formula	space group	system	measured	method	remark	ionization energy [eV]
monoclinic HfO2	P21/c	(001) surface, 5.2 Å film	-	HSE06@PBE	-	8.38
ordered Sc0.8In0.2N(110) surface	I4/mmm	6.8 Å film	-	r2SCAN+D3(BJ)-ATM	-	3.93
Al3NPAs(11-20) surface	P3m1	7.3 Å film	-	WC	-	5.30
GeAsSe	Pnna	two-dimensional (2D) nanosheet, 3 layers	-	LDA	-	5.51
ordered Sn0.5Ge0.5O2	-	(001)-oriented film, about 8 Å thick ({101} on the underlying tetragonal axes)	-	HSE	-	8.52
InGaSbAs	R3m	(11-20) surface, 10.8 Å film	-	r²SCAN	-	4.90
W2SSe2Te	Cm	sheet, 1 layer	-	HSE06@PBE	doubtful	4.90
Cs2GeF6(110) surface	Fm-3m	9.7 Å film	-	GGA-PBEsol	-	8.09
3R-MoS2	R3m	two-dimensional (2D) nanosheet, 4 layers	MoS2 (2H monolayer, P63/mmc): ionisation energy = 6.02 eV (monolayer, UPS)	LDA	doubtful	5.16
ordered GeAs0.5P0.5	Cm	two-dimensional (2D) nanosheet, 2 layers	-	PBE+D3(BJ)	doubtful	4.73
tetradymite-type Sb2SeTe2	R-3m	sheet, 2 layers	-	r2SCAN+D4	-	4.80
BaHfN2	R3m	(11-20) surface, 7.3 Å film	-	optB88-vdW	-	2.47
2H-SnS2	P-3m1	two-dimensional (2D) nanosheet, 4 layers	SnS2 (P-3m1): ionisation energy = 6.44 eV (single crystal, 300 K, slight surface contamination, possible band bending, XPS)	r2SCAN+D3(BJ)	-	6.93
KSn2AsBr2	P-6m2	(11-20) surface, 6.3 Å film	-	SCAN	-	4.53
B4 MgO(10-10) surface	-	14.3 Å film	MgO (Fm-3m): ionisation energy = 6.7 eV (MIES)	r2SCAN+rVV10	-	5.70
Zn2SSe	P3m1	(11-20) surface, 3.9 Å film	-	LDA	-	6.35